ZnSiN2(11-20) in R-3m, slab thickness = 5.6 Å by GGA-PBE (remark: doubtful: it includes the strain energy of another functional's geometry) -> surface energy 1.21 J/m²
ThNiIn in P-62m by GGA-PBEsol -> density of states within about 0.2 eV of the Fermi level 0.558 states/eV per atom
In4AlP3As2 in R3m by DFT-LDA -> formation energy -0.25 eV per atom
MgPbSSe(11-20) in R3m, slab thickness = 4.0 Å by GGA-PBE -> surface energy 0.18 J/m²
anatase-type SnO2(001), slab thickness = 5.2 Å by LAK -> ionization potential 6.62 eV [expt.: SnO2 (rutile, P42/mnm): ionisation energy = 8.5 eV]
CaGaGeH in P3m1, neutral H vacancy, 36-atom cell by r²SCAN -> mean outward shift of the defect site's first shell of neighbours -0.144 Å, largest shift of a host atom 0.144 Å
cubic elpasolite Rb2KCrF6, Cr-site Co (Co_Cr), substituted fraction x = 1/4 by GGA-PBE -> lattice constant a 8.975 Å, mean distance from the doped site to its 6 nearest neighbours 1.977 Å, change in volume per atom 0.222 %
Si(001), H-passivated thin film, t = 21.7 Å by GGA-PBEsol -> distance between the film's outermost nuclei other than H 20.33 Å, shortest distance between two atoms other than H 2.342 Å
orthorhombic PtSi(001) in Pnma, slab thickness = 12.0 Å by GGA-PBEsol (remark: doubtful: it includes the strain energy of another functional's geometry) -> surface energy 1.72 J/m²
SnSiO4 in P2, Sn-site In (In_Sn) (site 2 of 2), substituted fraction x = 1/6 by GGA-PBEsol -> net spin moment of the cell 1 μB, largest spin moment on one atom 0.106 μB
NbCo2SbS2 in Pmn21, (100) surface, 5.4 Å film by GGA-PBEsol -> surface energy 0.85 J/m²
SnPbSe2 in P4/mmm, neutral Se on the Pb site (Se_Pb), supercell size: 32 atoms by GGA-PBEsol -> computed gap between filled and empty levels 0.000 eV
CrTaO4(110) in I4_1md, slab thickness = 7.0 Å by r²SCAN -> mean distance to the nearest neighbour 1.904 Å, distance between the film's outermost nuclei 6.574 Å, shortest distance between two atoms 1.846 Å
Pb2GeSn in Pmm2 by GGA-PBEsol -> volume 34.4 Å³ per atom
AlRhCo2 in Pmmm by GGA-PBEsol -> density of states within about 0.4 eV of the Fermi level 1.347 states/eV per atom, spin polarisation near the Fermi level -29.13 %, largest spin moment on one atom 1.044 μB
body-centered cubic Ta, Mn at a substitutional site (Mn_Ta), dopant: Mn, 3.12% by GGA-PBE -> lattice constant a 3.303 Å, mean distance from the doped site to its 8 nearest neighbours 2.767 Å, change in volume per atom -1.152 %
monoclinic Ga2S3(010) in Cc, slab thickness = 13.1 Å by GGA-PBEsol -> electron affinity 4.49 eV
hcp Co(0001), slab thickness = 11.9 Å by PET-OMat-S (machine-learned potential) -> surface energy 2.11 J/m² [expt.: Co (β (HCP), P63/mmc): mean surface energy = 2.1 J/m²]
Hf2Ni2SiGe in P-4m2 by MACE-MPA-0 (machine-learned potential) -> volume 16.4 Å³ per atom
CdHgTe2 in P3m1 by LAK (remark: doubtful: it includes the strain energy of another functional's geometry) -> formation energy -0.30 eV per atom
InAlN2 in P3m1, neutral Al vacancy (V_Al), supercell size: 36 atoms by GGA-PBEsol (remark: doubtful: the moment doesn't fit the electron count, so bands are partly filled on this k-mesh) -> net spin moment of the cell 2.871 μB, largest spin moment on one atom 0.424 μB
A15 Nb3Ge in Pm-3n, Mo substituting for Nb, 1 in 24 by r²SCAN -> substitution energy 0.01 eV
Co5Cu in P-62m by EAM (force field) -> bulk modulus 178 GPa
scheelite-type LuVO4(001), slab thickness = 8.2 Å by vdW-DF2 -> electron affinity 5.10 eV